In the lab, BiAgCs2Br6 (Fm-3m) shows a band gap of 2.1 eV (cubic double perovskite (elpasolite), powder, diffuse reflectance UV-vis). At the HSE06 with spin-orbit coupling level, elpasolite BiAgCs2Br6 (at the r2SCAN+rVV10 geometry) shows a calculated bandgap of 1.75 eV.
At the HISS level, CsTmZnTe3 (space group Cmcm) (on the r2SCAN+rVV10 structure) (remark: 4f levels left out) shows a calculated E_g (direct) of 2.38 eV.
At the PBE level, triclinic SnAu2K2S4 (space group P-1, triclinic) shows a calculated E_g (direct) of 1.89 eV.
At the PBE+D3 level, Re2P (space group Pnma) shows a shear modulus (isotropic average) of 200 GPa, a Young's modulus (isotropic average) of 496 GPa, an effective isotropic Poisson ratio of 0.242, an elastic constant C11 of 674 GPa, an elastic constant C12 of 215 GPa and an elastic constant C13 of 203 GPa.